DFT results

Formula, Space group, Case, Method, Remark, Result, experimental value
monoclinic LaY5N6, C2/m, -, HSE06, -, theoretical largest Eg near the Fermi energy 1.070 eV; theoretical highest occupied to lowest unoccupied eigenvalue gap 1.070 eV, -
orthorhombic ordered Cd0.25Hg0.25Zn0.5Se, Pmm2, -, TM, -, theoretical largest Eg near the Fermi energy 0.556 eV; theoretical highest occupied to lowest unoccupied eigenvalue gap 0.556 eV, -
double perovskite Ba2YSbO6, -, "Hf_Y center, 1/4 substitution", r2SCAN, -, theoretical largest Eg near the Fermi energy 3.830 eV; theoretical highest occupied to lowest unoccupied eigenvalue gap 0.000 eV, -
cubic ordered LiCl0.75Br0.25, Pm-3m, "Ag_Li center (next to 6 Cl), 1/16 substitution", r2SCAN0, -, theoretical largest Eg near the Fermi energy 6.945 eV; theoretical highest occupied to lowest unoccupied eigenvalue gap 6.945 eV, -
monoclinic Al3P2As, Pm, -, HSE06, -, theoretical largest Eg near the Fermi energy 1.986 eV; theoretical highest occupied to lowest unoccupied eigenvalue gap 1.986 eV, -
trigonal Zr2Sn3S10, P-3m1, "Bi_Sn center (site 2 of 2), 1/9 substitution", HSE06+D3(BJ), -, theoretical largest Eg near the Fermi energy 0.690 eV; theoretical highest occupied to lowest unoccupied eigenvalue gap 0.000 eV, -
KNbO3, P4mm, "Br substituting for O (next to 1 Nb), 1 in 18", rev-vdW-DF2, -, theoretical largest Eg near the Fermi energy 1.666 eV; theoretical highest occupied to lowest unoccupied eigenvalue gap 0.000 eV, -
orthorhombic beryllium silicon nitride, Pna2_1, "Mn_Be center, 1/8 substitution", HISS, -, theoretical largest Eg near the Fermi energy 5.518 eV; theoretical highest occupied to lowest unoccupied eigenvalue gap 5.518 eV; cell spin magnetic moment 5 μ_B; maximum local spin moment 4.107 μ_B, -
MgTl2ZnF6, P4/mmm, "In substituting for Tl, 12.5% In", LDA, doubtful: the cell isn't fully relaxed, theoretical largest Eg near the Fermi energy 2.807 eV; theoretical highest occupied to lowest unoccupied eigenvalue gap 2.807 eV, -
rhombohedral Li2MgCoF6, R3, "neutral V_F center (site 1 of 2), cell size N_atoms = 40", HSE06, doubtful: the result may owe much to the strain of another method's geometry, theoretical largest Eg near the Fermi energy 1.321 eV; theoretical highest occupied to lowest unoccupied eigenvalue gap 0.771 eV, -
monoclinic ordered GaP0.375As0.625, Cm, -, HSE06, -, theoretical largest Eg near the Fermi energy 1.849 eV; theoretical highest occupied to lowest unoccupied eigenvalue gap 1.849 eV, -
AgSbO3, C2/m, "neutral H interstitial, 30-atom cell", r2SCAN, -, theoretical largest Eg near the Fermi energy 0.491 eV; theoretical highest occupied to lowest unoccupied eigenvalue gap 0.000 eV, undoped AgSbO3 (phase not stated): band gap 2.58 eV
Ga4AlAs5, Cm, "Ge substituting for Ga (site 2 of 2), 1 in 12", LDA, -, theoretical largest Eg near the Fermi energy 0.303 eV; theoretical highest occupied to lowest unoccupied eigenvalue gap 0.000 eV, "Al0.2Ga0.8As (alloy, F-43m): band gap 1.76 eV (film, low temperature, -400 mV bias, photocurrent onset)"
orthorhombic MgHg2Te3, Imm2, "Zn_Mg center, 1/5 substitution", GW (G0W0@PBE), -, theoretical largest Eg near the Fermi energy 0.520 eV; theoretical highest occupied to lowest unoccupied eigenvalue gap 0.520 eV, -
Cs4Au2AsBi, Amm2, "Sn substituting for Bi, 1 in 4", SOGGA, doubtful, theoretical largest Eg near the Fermi energy 0.433 eV, -
TiClI2, Cmcm, "neutral I vacancy, 32-atom cell", HSE06+D3(BJ), -, theoretical largest Eg near the Fermi energy 0.630 eV; theoretical highest occupied to lowest unoccupied eigenvalue gap 0.630 eV; cell spin magnetic moment 7 μ_B; maximum local spin moment 0.910 μ_B, -
trigonal InAl5P2As4, P3m1, "neutral Al_In center, cell size N_atoms = 48", GW (G0W0@PBE), -, theoretical largest Eg near the Fermi energy 1.321 eV; theoretical highest occupied to lowest unoccupied eigenvalue gap 1.321 eV, -
monoclinic Cu2NiSnO4, P2/m, "Cd_Cu center (site 1 of 2), 1/8 substitution", r2SCANh, "doubtful: the moment doesn't fit the electron count, so bands are partly filled on this k-mesh", theoretical largest Eg near the Fermi energy 1.024 eV; theoretical highest occupied to lowest unoccupied eigenvalue gap 0.000 eV; cell spin magnetic moment 8 μ_B; maximum local spin moment 1.716 μ_B, -
IrGaS, Pmn21, -, HSE06, -, theoretical largest Eg near the Fermi energy 1.267 eV; theoretical highest occupied to lowest unoccupied eigenvalue gap 1.267 eV, -
AgTlGeF6, P312, "O substituting for F, 5.56% O", WC, -, theoretical largest Eg near the Fermi energy 2.568 eV; theoretical highest occupied to lowest unoccupied eigenvalue gap 0.417 eV, -
orthorhombic ordered W0.5Mo0.5STe, Pmm2, "Re_Mo center (10-fold site), 1/4 substitution", rev-vdW-DF2, -, theoretical largest Eg near the Fermi energy 0.223 eV; theoretical highest occupied to lowest unoccupied eigenvalue gap 0.000 eV, -
orthorhombic magnesium heptaboride (MgB7), Imma, "Sc_Mg center (12-fold site), 1/4 substitution", HSE06, -, theoretical largest Eg near the Fermi energy 1.527 eV; theoretical highest occupied to lowest unoccupied eigenvalue gap 0.000 eV, "undoped MgB7 (Imma): band gap 1.9 eV (single crystal, UV-vis spectroscopy)"
cubic gadolinium titanate (Gd2Ti2O7), Fd-3m, "La_Gd center, 1/8 substitution", PBEsol, -, theoretical largest Eg near the Fermi energy 2.811 eV; theoretical highest occupied to lowest unoccupied eigenvalue gap 2.811 eV, "undoped Gd2Ti2O7 (cubic pyrochlore, Fd-3m): band gap 3.5 eV"
monoclinic Pb5ZnS5Te, Cm, "Bi_S center (site 1 of 5), 1/10 substitution", HSE06, -, theoretical largest Eg near the Fermi energy 0.607 eV; theoretical highest occupied to lowest unoccupied eigenvalue gap 0.000 eV, -
trigonal Ba3In2WO9, P-3m1, "neutral V_Ba center (site 2 of 2), cell size N_atoms = 45", B3LYP, -, theoretical largest Eg near the Fermi energy 3.155 eV; theoretical highest occupied to lowest unoccupied eigenvalue gap 1.003 eV; cell spin magnetic moment 2 μ_B; maximum local spin moment 0.475 μ_B, -
monoclinic ordered GeS0.5Se0.5, Cm, "neutral V_Ge center (site 7 of 8), cell size N_atoms = 48", HSE06, -, theoretical largest Eg near the Fermi energy 0.346 eV; theoretical highest occupied to lowest unoccupied eigenvalue gap 0.000 eV, "undoped GeS0.5Se0.5 (alloy, Pnma): band gap 1.28 eV (optical absorption)"
wolframite-type gallium orthotantalate, P2/c, "Ni_Ga center, 12.5% Ni doping", DD-r2SCANH, doubtful, theoretical largest Eg near the Fermi energy 2.827 eV, "undoped GaTaO4 (P2/c): band gap 4.61 eV (powder, diffuse reflectance)"
rhombohedral BeHgS2, R3m, -, HSE06, -, theoretical largest Eg near the Fermi energy 1.796 eV; theoretical highest occupied to lowest unoccupied eigenvalue gap 1.796 eV, -
rhombohedral ThFeH6, R-3m, -, r2SCAN, -, theoretical largest Eg near the Fermi energy 1.827 eV; theoretical highest occupied to lowest unoccupied eigenvalue gap 1.827 eV, -
Ni2SiO4, Fd-3m, "H substituting for O, 12.5% H", TM, -, theoretical largest Eg near the Fermi energy 0.759 eV; theoretical highest occupied to lowest unoccupied eigenvalue gap 0.759 eV, -
monoclinic CoC6N6H8O2, C2/m, -, HSE06, -, theoretical largest Eg near the Fermi energy 4.213 eV; theoretical highest occupied to lowest unoccupied eigenvalue gap 4.213 eV; maximum local spin moment 2.734 μ_B, -
Ca4MgSe5, R-3m, -, DD-r2SCANH, -, theoretical largest Eg near the Fermi energy 3.527 eV; theoretical highest occupied to lowest unoccupied eigenvalue gap 3.527 eV, -